First-principles data

crystal, symmetry, method, elastic constant C33 [GPa], elastic constant C44 [GPa], elastic constant C66 [GPa], experimental value
hexagonal chromium(I) hydride, "P63/mmc, no. 194", PBE+D3, 506, 207, 146, -
cubic rubidium tetrahydridoborate, "F-43m, no. 216", r²SCAN, 35.0, 5.9, 5.9, -
FeV2O4, Fd-3m, AM05, 234, 53.9, 53.9, -
LiCrGe2O6, P21/c, optB86b-vdW, 168, 56.7, 64.0, -
PGO, "P3, no. 143", PBE+D3, 79.2, 19.4, 18.2, "C33 = 94.2 GPa (298 K, ultrasonic), C44 = 22.3 GPa (298 K, ultrasonic), C66 = 21.3 GPa (298 K, ultrasonic pulse superposition)"
1T-stannic sulfide, -, LDA, 29.5, 11.6, 48.4, "C33 = 39 GPa (2H (also labelled 1T), trigonal berndtite, single crystal, 295 K, rho*v_L^2 from time-domain Brillouin scattering velocity)"
elemental lithium, "Im-3m, no. 229", revPBE, 14.2, 11.0, 11.0, "C44 = 8.89 GPa (bcc, single crystal, 298 K, adiabatic)"
Sr, Fm-3m, HSE06+D3, 14.9, 10.7, 10.7, C44 = 9.9 GPa (from measured phonon spectra)
zinc-blende ZnSe, -, RPBE, 72.7, 35.0, 35.0, "C44 = 39.4 GPa (zincblende, Brillouin scattering)"
half-Heusler ZrCoSb, -, BEEF-vdW, 259, 66.1, 66.1, -
O'3-sodium nickel dioxide, "C2/m, no. 12", revTPSS, 197, 66.4, 79.2, -
hcp holmium, -, r²SCAN+D4, 88.8, 29.7, 29.0, "C33 = 79.6 GPa (hexagonal, single crystal, 298 K), C44 = 25.9 GPa (295 K, measured values compiled by Hearmon)"